DFT results

Crystal; Symmetry; experiment; Functional; Result
MgCN2; I-42d; -; derived from HSE06, and from the study of self-trapping (r²SCAN+rVV10, with the carrier's self-interaction removed), with any spin-orbit correction; calculated bandgap with any SOC correction, minus the depth of the hole polaron level 3.98 eV
orthorhombic strontium metaniobate; Pnma, No. 62; SrNb2O6 (P21/c): band gap 4.18 eV (powder, UV-vis diffuse reflectance absorption edge); HSE06 hybrid DFT; calculated direct band gap 4.44 eV
baddeleyite-type niobium(V) oxynitride; P2_1/c, No. 14; -; r2SCAN meta-GGA; "shear modulus 124 GPa; modulus of elasticity 321 GPa"
SrCu2Zn3; Cmcm; -; r2SCAN meta-GGA; "v_F (rms) 6.03 10⁵ m/s; intraband plasma frequency for a-axis polarisation 4.20 eV; b-axis plasma frequency 4.93 eV; ω_p,c 4.41 eV"